DFT results

Calculations on GeS2 [Fdd2] (+0.8% uniaxial strain along [010]) with HSE06 yield a calculated bandgap energy of 3.57 eV. As measured, unstrained GeS2 (phase not stated) has a band gap of 3.4 eV. With r2SCAN+D4, we obtain for SrAcInO4 [I4mm, no. 107] a calculated minimum direct band gap of 4.090 eV. With r2SCAN, we obtain for PdInBi [P63mc, no. 186] a mass density of 9.742 g/cc, a mean nearest-neighbour distance of 2.766 Å, a unit cell dimension a of 4.504 Å, a lattice constant c of 8.350 Å and a ⟨d⟩ from the Pd site to its 7 NNs of 2.826 Å. With r2SCAN+D3(BJ)-ATM, we obtain for H4MgCdO4 [P1, no. 1] an ω_max(Γ) of the simulation cell of 3803 cm⁻¹ and a H2CdO2–H2MgO2 mixing energy (Cm endmembers as reference) of 9.405 meV per atom. Calculations on BaTeSeS [Pmm2] with HSE06 yield a volume per atom of 30.1 Å³ per atom. Calculations on ordered GeS0.4Te0.6 [Cm, no. 8] with r2SCAN (remark: without LO-TO splitting) yield a highest optical phonon frequency at Γ of 270 cm⁻¹. With LDA, we obtain for CaCo2Si2 [I4/mmm, no. 139] (-2.4% biaxial strain in the (001) plane) an average DOS within approximately ±0.2 eV of the Fermi level of 0.404 states/eV per atom, a strain energy of 14.96 meV per atom and a direction-averaged in-plane stress σip (positive for tension) of -7.051 GPa. Calculations on Cs2HfBr5I [I4mm] (-1% uniaxial strain along [110]) with r2SCAN yield a strain energy of 0.143 meV per atom and a uniaxial stress σ (positive in tension) of -0.120 GPa. Calculations on BaNi3 [R-3m] (+1% uniaxial strain along [0001]) with r2SCAN yield a volume per atom of 19.4 Å³ per atom. Calculations on ordered Rb0.5Li0.5I [Cmcm, no. 63] with PBEsol (remark: without LO-TO splitting) yield a highest optical phonon frequency at Γ of 318 cm⁻¹. Calculations on Hf2VMo2 [R-3m] (+2.4% uniaxial strain along [11-20]) with PET-OMAD-S (machine-learned potential) yield a volume per atom of 16.9 Å³ per atom. With WC, we obtain for TiTaNb2Mo4 [R-3m, no. 166] (on the lattice of TiTaW2Mo4) a calculated bandgap energy of 0.00 eV. Calculations on CsAgSi2 [P42/mmc, no. 131] with r2SCAN+D3(BJ) yield a volume per atom of 45.4 Å³ per atom. With RPA@r2SCAN, we obtain for AgRhS2 [R3m, no. 160] a ΔEf of -0.43 eV per atom. With r2SCAN, we obtain for CoLi7 [I4/mmm, no. 139] a ΔEf of 0.14 eV per atom. Calculations on Cs2TlCl5 [I4mm, no. 107] with r2SCAN yield a volume per atom of 37.2 Å³ per atom. Experiment gives Cs2TlCl5 (Pnma) a volume of 32.49 Å³/atom (diffraction). Calculations on Fr2RhF5 [P4/mmm] with LDA yield an average DOS within approximately ±0.2 eV of the Fermi level of 0.817 states/eV per atom, a spin polarization near EF of -34.65 % and a largest atomic spin magnetic moment of 0.233 μB. With RS-DDH, we obtain for HgPtCl6 [C2/m, no. 12] (+1.5% uniaxial strain along [001]) a calculated minimum direct band gap of 3.178 eV. With HSE06, we obtain for CsK2LiCl4 [Cmmm] an effective mass of electrons of 0.44 m₀. Calculations on NaAl2S3I [Cm] (-0.75% biaxial strain in the (001) plane) with PBEsol yield a volume per atom of 25.9 Å³ per atom. Calculations on NiWO4 [P2/c, no. 13] (+2% biaxial strain in the (001) plane) with HSE06 (remark: not the ground state; without LO-TO splitting) yield a highest optical phonon frequency at Γ of 900 cm⁻¹. Experimentally, unstrained NiWO4 (wolframite, monoclinic, P2/c) has a highest zone-centre phonon of 891 cm⁻¹ (powder, Raman). Calculations on Ti2WNi [Fm-3m, no. 225] (+1.5% uniaxial strain along [001]) with LDA yield an average DOS within approximately ±0.2 eV of the Fermi level of 0.487 states/eV per atom, a mean magnitude of the group velocity on the Fermi surface of 3.166 10⁵ m/s, a strain energy of 2.150 meV per atom and a uniaxial stress σ (positive in tension) of 3.343 GPa. Calculations on PtPdCd [C2/m, no. 12] (on the lattice of PtPdIn) with PBEsol yield a lowest ω_opt(Γ) (< 0 if imaginary) of 84.62 cm⁻¹. Calculations on MgGeN2 [I-42d, no. 122] with PBEsol yield an orientationally averaged refractive index in the long-wavelength limit of 2.266 and an extraordinary minus ordinary refractive index of 0.087.